Simulation summary

FeNiPdPt (Pmmm) by GGA-PBEsol => net moment 1.18 μB/atom
CoVS2Br2, sheet by PBE+U => net moment 0.33 μB/atom
Ga₃PtSm (I4̄m2) by GGA-PBEsol (remark: not the ground state) => computed band gap 0.00 eV
TaNbO5 (P2/m) by HSE06@PBE => computed band gap 3.79 eV
VPtSi (F-43m), on the lattice of VCoSi by GGA-PBEsol => lowest optical phonon at the zone centre (negative if imaginary) 370.5 cm⁻¹
CdLi₂S₄Sn (I4̄2m) by PBEsol+D3 => elastic constant C13 37.10 GPa, elastic constant C33 46.17 GPa, elastic constant C44 20.76 GPa, Poisson's ratio (Hill average) 0.342, longitudinal speed of sound in a polycrystal 4.310 km/s, transverse speed of sound in a polycrystal 2.110 km/s
magnesium arsenide (Pn3̄m), biaxial ε∥ = +1.6%, (001) plane by SCAN => volume 23.7 Å³/atom; vs expt.: unstrained Mg3As2 (Pn-3m): volume = 22.70 Å³/atom (diffraction)
Ba3Ca2Bi3 (P-4m2) by PBE+D3(BJ) => density of states within about 0.2 eV of the Fermi level 0.628 states/eV per atom
Li2HCl (R-3m), +2% uniaxial strain along [1-100] by GGA-PBEsol (remark: without LO-TO splitting) => top optical phonon 744 cm-1
MoO₈TaV (Cm), uniaxially strained by +2% along [001] by GGA-PBEsol => computed smallest direct gap 1.503 eV
HfMoTe₄ (P6̄m2), lattice parameters set to MoReTe₄ values by LDA => density of states within about 0.2 eV of the Fermi level 0.358 states/eV per atom
RbTlBi2O4 (C2), +2% uniaxial strain along [100] by PBE+D3(BJ) => computed smallest direct gap 2.175 eV